First-principles data

1. CuHg2GaSe4 (I-42m): PBEsol K0 60 GPa
2. B19 MoRh (Pmma, No. 51): r2SCAN K0 288 GPa
3. ordered Sr0.75Ca0.25ClBr (Cm, No. 8): PBEsol K0 23 GPa
4. ZrGaAl2 (I4/mmm, No. 139): LDA K0 114 GPa
5. RuAl (R-3m, No. 166): PBEsol K0 221 GPa [experiment: RuAl (Pm-3m): bulk modulus = 208 GPa (polycrystal, experimental column of Table 8)]
6. NbRh3Ga2 (P4/mmm, No. 123): HSEsol K0 248 GPa
7. TiIrAs (P-62m): PBEsol K0 215 GPa
8. HfSiO4 (I41/amd): PBEsol K0 235 GPa
9. Li7O2I3 (I4/mmm): PBEsol K0 27 GPa
10. ScYN2 (P2/m, No. 10): r2SCAN K0 185 GPa
11. Al2AsBi (C222, No. 21): PET-OMat-S (machine-learned potential) K0 49 GPa
12. Sc2Zn3Al (Cm): PET-OMAD-S (machine-learned potential) K0 80 GPa
13. Hg5AuCu2 (I4/mmm): MACE-MPA-0 (machine-learned potential) K0 71 GPa
14. TiCuAl4 (Cmmm): SevenNet-l3i5 (machine-learned potential) K0 85 GPa
15. Na2CaSnCl6 (R3, No. 146): PET-OMAD-S (machine-learned potential) K0 25 GPa
16. BaSrPt (I4mm): PBEsol K0 26 GPa
17. FeCo2Sb (I4/mmm): SevenNet-l3i5 (machine-learned potential) K0 161 GPa
18. full-Heusler Sr2AuBi: PET-OMAD-S (machine-learned potential) K0 39 GPa
19. MoPdNi4 (F-43m): PBEsol K0 253 GPa
20. ScRuNiIn (F-43m): optPBE-vdW K0 136 GPa
21. ordered InP0.25As0.25Sb0.5 (Pmm2, No. 25): PBEsol K0 51 GPa
22. Mg2AlSn (I4/mmm): HSE06 K0 51 GPa
23. ordered Cd0.75Hg0.25S0.75Te0.25 (R3m, No. 160): LC-ωPBE K0 65 GPa
24. RhNiSi4 (R-3m, No. 166): HSE06 K0 174 GPa